Calculations on ZnSnO2 (P-6m2) with MACE-MPA-0 (machine-learned potential) yield a cell volume per atom of 15.1 Å³ per atom. With SevenNet-0 (machine-learned potential), we obtain for Al2YSi2 (P-3m1) (at 2 GPa) a cell volume per atom of 19.7 Å³ per atom. As measured, Al2YSi2 (P-3m1) at ambient pressure has a volume of 20.06 Å³/atom (diffraction). Calculations on AlGaIn2Sb4 (P-4m2) with SCAN yield a cell volume per atom of 31.8 Å³ per atom. Calculations on Ni5Pt4Fe3 (Pmmm) with MACE-MPA-0 (machine-learned potential) yield a cell volume per atom of 13.0 Å³ per atom.